Computed values

Within GGA-PBEsol, a (0001) film of Rh2Pd3 (about 11 Å thick ({111} on the underlying cubic axes), with Co for the outermost Rh) is found to have an electron work function of 4.92 eV.
A freestanding sheet of tantalum nickel telluride TaNi2Te3 was studied in HSE12, where its electron work function equals 4.87 eV.
Within r²SCAN+rVV10, D019 PtCo3 (0001) (4.1 Å slab) is found to have an electron work function of 5.11 eV.
Within r²SCAN, the (100) surface of RuCo2Ni2 [C2/m] (10.8 Å film) is found to have an electron work function of 4.74 eV.
A (100)-oriented film of Zr-Ag-Al compound ZrAgAl (thickness: approx. 11 Å) was studied in HSE, where its electron work function equals 3.74 eV.
Within r²SCAN, the (010) surface of CoCu2Al [C2/m] (8.1 Å film) is found to have an electron work function of 4.03 eV.
The (110) face of Ti-W-Ru compound Ti5WRu4 [P4/mmm] (8.6 Å slab) was studied in HSE, where its electron work function equals 4.66 eV.
The (100) face of silver cobalt nickel fluoride AgCo2NiF8 [Cmmm] (9.9 Å slab) was studied in r²SCAN+rVV10 (remark: not the ground state), where its electron work function equals 6.50 eV.
The (10-10) surface of CaCuIn [P-62m] (6.4 Å film) was studied in GGA-PBEsol, where its electron work function equals 2.85 eV.
Within MS2, a freestanding sheet of tantalum disulfide (remark: doubtful: the cell's symmetry or starting geometry may have kept it from a lower structure) is found to have an electron work function of 6.10 eV.
Within r²SCAN, the (110) surface of ZrTa5Nb4 [P4/mmm] (9.3 Å film) is found to have an electron work function of 4.62 eV.
Within GGA-PBEsol, the (11-20) face of uranium vanadium oxide UV2O6 [P-31m] (7.4 Å slab) (remark: doubtful) is found to have an electron work function of 4.43 eV.
Within HSE, the (010) face of Sr-Zn-In compound Sr3ZnIn [Cmcm] (10.8 Å slab) is found to have an electron work function of 2.51 eV.
The (110) surface of VW3Cr4 [P4/mmm] (10.5 Å film) was studied in r²SCAN+rVV10, where its electron work function equals 4.94 eV.
Within HSE, a (100) film of Ni3Ge (about 9 Å thick, with Ru for the outermost Ni) is found to have an electron work function of 4.94 eV.
Within r²SCAN, the (100) face of yttrium telluride YTe2 [P4/nmm] (6.6 Å slab) is found to have an electron work function of 4.99 eV.
Experimentally, WTe2 (Pmn21) has a work function of 4.9 eV ((001) face, laser ARPES). Within r²SCAN, a freestanding sheet of tungsten ditelluride [Pmn21] (2-layer) is found to have an electron work function of 4.62 eV.
Within r²SCAN, a (100)-oriented film of Ba-Pd-Sn compound BaPdSn3 (thickness of about 10 Å, with substitution of the outermost Pd by Pt) is found to have an electron work function of 3.84 eV.
The (101) face of tungsten boride W3B2 [P4/mbm] (7.0 Å slab) was studied in HSE, where its electron work function equals 4.27 eV.
The (11-20) surface of Mg3Au2Ag2 [R-3m] (9.2 Å film) was studied in HSE, where its electron work function equals 4.13 eV.
Within r²SCAN+rVV10, a freestanding sheet of 2H-niobium ditelluride [P63/mmc] (3-layer) is found to have an electron work function of 5.30 eV.
A (100)-oriented film of barium platinum silicide BaPt4Si4 (approximately 13 Å thick, indexed in the ordered unit cell, with Cu on the outermost Pt sites) was studied in r²SCAN, where its electron work function equals 4.06 eV.
Experimentally, YB6 (Pm-3m) has a work function of 2.2 eV (apparent (Richardson) work function, thermionic emission). yttrium hexaboride (110) [Pm-3m] (14.4 Å slab) was studied in r²SCAN+SOC, where its electron work function equals 5.19 eV.
In experiments on Pt3Ti (Pm-3m), the work function is 5.02 eV (single crystal, (111) face, ultraviolet photoelectron spectroscopy). Within r²SCAN+SOC, L12 Pt3Ti (311) [Pm-3m] (3.5 Å slab) is found to have an electron work function of 4.74 eV.
Within GGA-PBEsol, the (110) face of Rh-Cu-Zn compound RhCu4Zn5 [P4/mmm] (6.3 Å slab) (remark: doubtful: the cells may differ in a second way, such as a distortion that only some of them made, so their differences needn't come from the stated change) is found to have an electron work function of 4.80 eV.
The (100) surface of IrB [Cmcm] (6.0 Å film) was studied in GGA-PBEsol, where its electron work function equals 5.19 eV.
Within r²SCAN+SOC, the (11-20) face of yttrium platinum telluride Y2PtTe [R3m] (10.3 Å slab) is found to have an electron work function of 3.38 eV.
Within r²SCAN+rVV10, the (001) surface of NbMoSi [Pnma] (8.0 Å film) is found to have an electron work function of 4.57 eV.
The (100) face of Er-Pt compound ErPt [Pnma] (3.5 Å slab) was studied in PBEsol+SOC, where its electron work function equals 2.50 eV.
Within r²SCAN+rVV10, the (10-10) face of Sc-Ni-Ga compound ScNi3Ga2 [P63/mmc] (7.0 Å slab) is found to have an electron work function of 4.64 eV.
The (110) face of Sc-Au-Ag compound Sc2Au3Ag [P4mm] (5.0 Å slab) was studied in GGA-PBEsol, where its electron work function equals 4.06 eV.
The (100) face of Ta-Mo compound TaMo3 [C2/m] (4.7 Å slab) was studied in HSE, where its electron work function equals 3.78 eV.